Q: What does r2SCAN, from the optical spectrum give for N2NbTi in R-3m?
A: The plasma frequency of the Drude term is 7.92 eV.
In the lab, Ti0.5Nb0.5N (alloy, Fm-3m) shows a plasma energy of 8.57 eV (film, ellipsometry).

Task: estimate the r2SCAN, of the electrons alone, at long wavelengths result for Ho2O7ScTa in Imma.
Answer: refr. index 2.105 and birefringence 0.039